Calculated properties

[PET-OMat-S (machine-learned potential)] MoWB in P3m1, trigonal: volume = 13.0 Å³ per atom
[LDA] Nb4PtZn in C2/m: volume = 16.3 Å³ per atom
[r2SCAN] GeSiCSn in Cm, monoclinic, (001)-plane biaxial strain: -0.75%: volume = 18.1 Å³ per atom
[LDA] tungsten disulfide in P6₃/mmc, hexagonal, (0001)-plane biaxial strain: +1.5%: volume = 17.5 Å³ per atom; vs lab value: unstrained WS2 (P63/mmc): volume = 17.68 Å³/atom (diffraction)
[PBE] Co₃W in Pm3̄m, cubic: volume = 11.6 Å³ per atom; vs lab value: Co3W (P63/mmc): volume = 11.69 Å³/atom (diffraction)
[PET-OMat-S (machine-learned potential)] Pb₂Pd in I4/mcm, tetragonal, (001)-plane biaxial strain: -1%: volume = 24.2 Å³ per atom; vs lab value: unstrained Pb2Pd (I4/mcm): volume = 22.95 Å³/atom (diffraction)
[PBE] rhombohedral BaTiO3 in R3m, -1.6% biaxial strain in the (10-10) plane: volume = 13.3 Å³ per atom; vs lab value: unstrained BaTiO3 (R3m): volume = 12.84 Å³/atom (diffraction)
[PET-MAD-S 1.6 (machine-learned potential)] ordered Ga₀.₄Al₀.₆P₀.₈As₀.₂ in R3m, rhombohedral: volume = 20.9 Å³ per atom
[rev-vdW-DF2] ordered W₀.₂₅Mo₀.₇₅Se₀.₅Te₁.₅ in P3m1, trigonal, (0001)-plane biaxial strain: +1.5%: volume = 24.6 Å³ per atom
[PBE] NbNiAl2 in I-4m2, -1.5% biaxial strain in the (001) plane: volume = 14.6 Å³ per atom
[PBE] barium iron niobate in P4/mmm, tetragonal, (001)-plane biaxial strain: -3% (remark: not the ground state): volume = 13.4 Å³ per atom
[PET-OMat-S (machine-learned potential)] MnCuZnAl in P4mm: volume = 13.2 Å³ per atom
[MACE-MPA-0 (machine-learned potential)] Ba2PbTiO6 in P4/mmm, at 8 GPa: volume = 14.0 Å³ per atom
[PET-OMat-S (machine-learned potential)] Al₄RhNi₂Co in Imma, orthorhombic: volume = 12.4 Å³ per atom
[PW91] PtIr₅W₆ in Pmm2, orthorhombic, under 2.5 GPa: volume = 15.2 Å³ per atom
[PBE] In₆Ni₇La in Ibam, orthorhombic: volume = 17.1 Å³ per atom